Simulation summary

With AM05, we obtain for Zn<sub>2</sub>Ag<sub>2</sub>Cu<sub>2</sub>Y in Imm2 a calculated band gap of 0.00 eV.
With LDA, we obtain for GaRu<sub>3</sub> in I4/mmm (using the Mn<sub>3</sub>Ga cell parameters) a DOS within ~0.2 eV of E<sub>F</sub> of 1.094 states/eV per atom and a Fermi velocity averaged over the Fermi surface of 3.652 10⁵ m/s.
With SG4, we obtain for AlMo<sub>3</sub> in Immm an enthalpy of formation of -0.09 eV atom⁻¹.
With HSE06+D3, we obtain for MgGeO<sub>3</sub> in P2<sub>1</sub>/m (remark: without LO-TO splitting) a top zone-centre optical mode of 887 cm-1. Experimentally, MgGeO3 (R-3) has a highest zone-centre phonon of 719 cm⁻¹ (powder, 293 K, Raman spectroscopy).
With WC, we obtain for Zn<sub>2</sub>Au<sub>2</sub>LaB in P4/mmm (using the LaRh<sub>2</sub>Zn<sub>2</sub>B cell parameters) a DOS within ~0.2 eV of E<sub>F</sub> of 0.544 states/eV per atom.
Calculations on Ti3MoGe2 in P4/mmm with r²SCAN+rVV10 (remark: doubtful: it includes the strain energy of another functional's geometry) yield an enthalpy of formation of -0.46 eV atom⁻¹.
Calculations on Ga<sub>2</sub>Li<sub>2</sub>SeS<sub>3</sub> in C2 with r²SCAN yield a crystal density of 3.283 g cm⁻³, a mean nearest-neighbour distance of 2.335 Å, a length of lattice vector a of 11.80 Å, a unit cell dimension b of 5.618 Å, a c-axis length of 5.685 Å and a β (conventional cell) of 118.1 °.
Calculations on Mo<sub>5</sub>Hf in P4/mmm with vdW-DF-cx yield a DOS within ~0.2 eV of E<sub>F</sub> of 0.529 states/eV per atom.
Calculations on TaSb<sub>2</sub> in I4/mmm (using the HfSb<sub>2</sub> cell parameters) with MS1 (remark: doubtful) yield a Fermi velocity averaged over the Fermi surface of 7.461 10⁵ m/s.
Calculations on Hf2ZrTiN4 in P4mm with PBEsol yield an average volume per atom of 11.1 A^3/atom.
With r²SCAN, we obtain for SnMg<sub>2</sub>GeN<sub>4</sub> in Pmn2<sub>1</sub> (-0.5% [100] uniaxial strain) a length of lattice vector a of 6.500 Å, a unit cell dimension b of 5.864 Å, a c-axis length of 5.334 Å, a crystal density of 4.835 g cm⁻³, a mean nearest-neighbour distance of 1.937 Å and a shortest bond length from Ge to its first coordination sphere of 1.860 Å.
With r²SCAN, we obtain for Al<sub>4</sub>Ni<sub>3</sub>Fe in P4/mmm (+2.4% equibiaxial strain in (100), other strain components zero) a calculated band gap of 0.00 eV.